## ytterbium oxide selenide (Yb2O2Se) (#164)
MACE-MPA-0 (machine-learned potential) results
remark: doubtful: it relaxed to a cell whose proportions differ from the given one's by over 8%; without LO-TO splitting
highest Γ-point phonon frequency: 393 cm-1

## PtIr2Cu3 (#187), (0001) biaxial strain, ε = +1.5%
MACE-MPA-0 (machine-learned potential) results
remark: without LO-TO splitting
highest Γ-point phonon frequency: 212 cm-1

## copper chromium diselenide (CuCrSe2) (#160)
r2SCAN results
remark: without LO-TO splitting
highest Γ-point phonon frequency: 287 cm-1

## CH2As4 (Pm)
rVV10 results
remark: without LO-TO splitting
highest Γ-point phonon frequency: 2974 cm-1

## La2PtAl3 (R-3m)
HSEsol results
remark: without LO-TO splitting
highest Γ-point phonon frequency: 316 cm-1

## FeMn4Ge3 (#123)
PBEsol results
remark: without LO-TO splitting
highest Γ-point phonon frequency: 276 cm-1

## LaFe2C2 (#139), +4.5% (001) biaxial strain, out-of-plane dimension fixed
HSE06 results
remark: without LO-TO splitting
highest Γ-point phonon frequency: 558 cm-1

## K3GeSe3 (#12), (010) biaxial strain, ε = -2.4%
PBEsol results
remark: without LO-TO splitting
highest Γ-point phonon frequency: 297 cm-1

## Al5AsSb4 (R3m), at 3 GPa
PBEsol results
remark: without LO-TO splitting
highest Γ-point phonon frequency: 371 cm-1

## half-Heusler TiFeTe
r2SCAN results
remark: without LO-TO splitting
highest Γ-point phonon frequency: 268 cm-1

## TaW4 (#166), (11-20) biaxial strain, ε = -1%
HSE06 results
remark: without LO-TO splitting
highest Γ-point phonon frequency: 214 cm-1

## Al4N3P (#215)
PET-MAD-S 1.6 (machine-learned potential) results
remark: without LO-TO splitting
highest Γ-point phonon frequency: 606 cm-1

## VMoSe4 (P-6m2)
r2SCAN+rVV10 results
remark: without LO-TO splitting
highest Γ-point phonon frequency: 359 cm-1

## Zn3SnO (Pm-3m)
PET-OMAD-S (machine-learned potential) results
remark: without LO-TO splitting
highest Γ-point phonon frequency: 263 cm-1

## C15 NbCr2 (Fd-3m), -0.8% uniaxial strain along [001]
PET-OMat-S (machine-learned potential) results
remark: without LO-TO splitting
highest Γ-point phonon frequency: 392 cm-1

## rubidium hexafluoroiridate(V) (RbIrF6) (#166), lattice fixed to that of KIrF6
SevenNet-0 (machine-learned potential) results
remark: without LO-TO splitting
highest Γ-point phonon frequency: 611 cm-1

## CoMn (#221)
PBEsol results
remark: without LO-TO splitting
highest Γ-point phonon frequency: 276 cm-1

## TiGa2Al3 (#115)
HSE06 results
remark: without LO-TO splitting
highest Γ-point phonon frequency: 335 cm-1

## MgCd2ZnS4 (P3m1)
PBEsol results
remark: without LO-TO splitting
highest Γ-point phonon frequency: 367 cm-1

## Pt2CuGa2 (#164)
HSE06 results
remark: without LO-TO splitting
highest Γ-point phonon frequency: 216 cm-1

## Mg2CdHg4S7 (#160)
r2SCAN results
remark: without LO-TO splitting
highest Γ-point phonon frequency: 381 cm-1

## TiTaGe (#59)
PBEsol results
remark: without LO-TO splitting
highest Γ-point phonon frequency: 269 cm-1

## c-boron monophosphide, (110) biaxial strain, ε = -2%
r2SCAN results
remark: without LO-TO splitting
highest Γ-point phonon frequency: 863 cm-1
measured: unstrained BP (zinc blende, F-43m): highest zone-centre phonon 794 cm⁻¹ (300 K, Raman scattering)

## RhZr2 (I4/mcm)
PBEsol results
remark: without LO-TO splitting
highest Γ-point phonon frequency: 207 cm-1

## NbRuSi (#187), +3% (10-10) biaxial strain, out-of-plane dimension fixed
PBEsol results
remark: without LO-TO splitting
highest Γ-point phonon frequency: 347 cm-1

## Ba3Sc2ZrO9 (P-3m1), +4.5% biaxial strain in the (11-20) plane, other dimensions held
MACE-MPA-0 (machine-learned potential) results
remark: without LO-TO splitting
highest Γ-point phonon frequency: 571 cm-1

## Ni2Al2Ge (#164)
PBEsol results
remark: without LO-TO splitting
highest Γ-point phonon frequency: 373 cm-1

## Rb4SeTe (#166)
PBEsol results
remark: without LO-TO splitting
highest Γ-point phonon frequency: 102 cm-1

## Rb2MgSiSe4 (#121), lattice fixed to that of Rb2MgSiS4
PBEsol results
remark: without LO-TO splitting
highest Γ-point phonon frequency: 422 cm-1

## NaLiV2S4 (#164)
r2SCAN results
remark: without LO-TO splitting
highest Γ-point phonon frequency: 451 cm-1

## ZrSnGe2O8 (#44)
PET-MAD-S 1.6 (machine-learned potential) results
remark: without LO-TO splitting
highest Γ-point phonon frequency: 836 cm-1

## SrAu2Ga (R-3m)
PET-OMAD-S (machine-learned potential) results
remark: without LO-TO splitting
highest Γ-point phonon frequency: 158 cm-1